monoclinic nickel diphosphide was studied in HSE06, where its volume equals 14.7 Å³ per atom. Experiment gives it a volume of 14.50 Å³/atom (diffraction).
Within r2SCAN+U, barium hexatitanate [P-1] is found to have a volume of 11.6 Å³ per atom. Experiment gives BaTi6O13 (P-1) a volume of 11.44 Å³/atom (diffraction).
Cr₂Re [Fd-3m] was studied in r2SCAN, where its volume equals 12.4 Å³ per atom.
Cu₂C₃N₆H₆Br₂ [P2₁/m] was studied in r2SCAN+rVV10, where its volume equals 11.7 Å³ per atom.
FeB-type zirconium monogermanide was studied in r2SCAN, where its volume equals 18.8 Å³ per atom.
Within r2SCAN, Mn3RhAs4 [Pm] is found to have a volume of 15.7 Å³ per atom.
Within r2SCAN, ordoñezite (zinc antimonate) is found to have a volume of 11.3 Å³ per atom. In the lab, it shows a volume of 11.19 Å³/atom (diffraction).
Within r2SCAN+rVV10, CuVAs₂S₆ [P1] is found to have a volume of 20.3 Å³ per atom.
AuBe5-type ZrNi5 [F-43m] was studied in r2SCAN, where its volume equals 12.2 Å³ per atom.
BaAgTeF [P4/nmm] was studied in r2SCAN, where its volume equals 25.1 Å³ per atom.
Within r2SCAN, V5Si3 [I4/mcm] is found to have a volume of 12.8 Å³ per atom. Measurements on it find a volume of 13.21 Å³/atom (diffraction).
PdSeO3 [P21/m] was studied in vdW-DF3-opt2, where its volume equals 15.0 Å³ per atom. Experimentally, it has a volume of 15.14 Å³/atom (193 K, diffraction).
KSbB₂O₆ [Cc] was studied in r2SCAN, where its volume equals 12.3 Å³ per atom. Measurements on KSbB2O6 (Cc) find a volume of 12.15 Å³/atom (293 K, diffraction).
Within r2SCAN, Ni₂BiS [Pmma] is found to have a volume of 18.3 Å³ per atom.
BaMg₂S₃ [Immm] was studied in r2SCAN, where its volume equals 23.1 Å³ per atom.
Within r2SCAN, TiRh [P4/mmm] is found to have a volume of 14.7 Å³ per atom. Experiment gives it a volume of 14.60 Å³/atom (diffraction).
Fe₃Zn₄ [P6₃/m] was studied in r2SCAN, where its volume equals 12.8 Å³ per atom.
Within r2SCAN+rVV10, Ca3SbBO3 [P63/mmc] is found to have a volume of 18.0 Å³ per atom.
Within r2SCAN, TaZn₃ [Pm-3m] is found to have a volume of 14.7 Å³ per atom.
Within r2SCAN, Ti2V3C4 [C2/m] is found to have a volume of 10.4 Å³ per atom.
NaMoO2 [R-3m] was studied in r2SCAN+U, where its volume equals 11.7 Å³ per atom.
CuP2 [P21/c] was studied in r2SCAN, where its volume equals 16.0 Å³ per atom. Measurements on CuP2 (P21/c) find a volume of 16.14 Å³/atom (diffraction).
Zr₅Sb₄ [P6₃/mcm] was studied in r2SCAN, where its volume equals 22.2 Å³ per atom.
Within r2SCAN, Hf3TaGa2 [Fmm2] is found to have a volume of 18.7 Å³ per atom.
In₄AsP₃ [I-42m] was studied in r2SCAN, where its volume equals 26.4 Å³ per atom.
Within r2SCAN+rVV10, NiBi₃ [Pnma] is found to have a volume of 26.1 Å³ per atom.
Ti₂CAs [P6₃/mmc] (without spin polarization) was studied in r2SCAN, where its volume equals 13.3 Å³ per atom.
L12 TiPt₃ was studied in r2SCAN, where its volume equals 15.2 Å³ per atom. In experiments on it, the volume is 14.80 Å³/atom (diffraction).
Within r2SCAN, La₁₂Co₆Cu [Im-3] is found to have a volume of 27.2 Å³ per atom.
Within r2SCAN, Sc₅Ni₂Sb [I4/mcm] is found to have a volume of 19.8 Å³ per atom.
Ba₂HBr₂F [P4/nmm] was studied in r2SCAN, where its volume equals 25.5 Å³ per atom.
Within r2SCAN+rVV10, Mg₃Cd [P6₃/mmc] is found to have a volume of 21.1 Å³ per atom.